First-principles data

[GGA-PBE] Ni3Cd2Sn2 (space group C2/m): electronic density of states near the Fermi level (within about 0.2 eV) = 0.584 states/eV per atom
[GGA-PBEsol] W-Ni compound WNi (space group #123), (110)-oriented surface, film thickness 5.6 Å: electronic density of states near the Fermi level (within about 0.2 eV) = 1.174 states/eV per atom
[LDA (VWN)] L12 MnPt3: electronic density of states near the Fermi level (within about 0.2 eV) = 0.871 states/eV per atom, Fermi velocity averaged over the Fermi surface = 3.854 10⁵ m/s, spin polarization near EF = 27.78 %, maximum spin magnetic moment on a single atom = 3.714 μ_B [measured: ordered moment 3.6 μB (for Mn, 77 K, neutron diffraction with magnetization)]
[r²SCAN] calcium diantimonide (space group #63), (100)-oriented surface, film thickness 9.1 Å: electronic density of states near the Fermi level (within about 0.2 eV) = 0.394 states/eV per atom
[GGA-PBE] EuGe2-type barium disilicide, (11-20)-oriented surface, film thickness 4.1 Å (remark: doubtful): electronic density of states near the Fermi level (within about 0.2 eV) = 0.469 states/eV per atom
[GGA-PBEsol] AlBNSb (space group #160), (11-20)-oriented surface, film thickness 8.5 Å: electronic density of states near the Fermi level (within about 0.2 eV) = 0.128 states/eV per atom
[GGA-PBE] TiMoCS (space group #187), (11-20)-oriented surface, film thickness 4.8 Å: electronic density of states near the Fermi level (within about 0.2 eV) = 0.784 states/eV per atom
[optB88-vdW] FePTe3 (space group #12) (remark: doubtful: the average over energy may be far from the value at the Fermi level itself, and can even change the other way): electronic density of states near the Fermi level (within about 0.2 eV) = 0.561 states/eV per atom
[PBEsol+D3(BJ)] CuGaOS (space group #156): electronic density of states near the Fermi level (within about 0.2 eV) = 0.311 states/eV per atom
[GGA-PBE] hcp technetium (space group #194), (10-10)-oriented surface, film thickness 14.1 Å (remark: doubtful): electronic density of states near the Fermi level (within about 0.2 eV) = 1.054 states/eV per atom
[r²SCAN] gold, (111)-oriented slab, ~12 Å thick: electronic density of states near the Fermi level (within about 0.2 eV) = 0.282 states/eV per atom
[GGA-PBE] Ta-Mo compound Ta2Mo (space group #69), (001)-oriented surface, film thickness 6.8 Å: electronic density of states near the Fermi level (within about 0.2 eV) = 1.171 states/eV per atom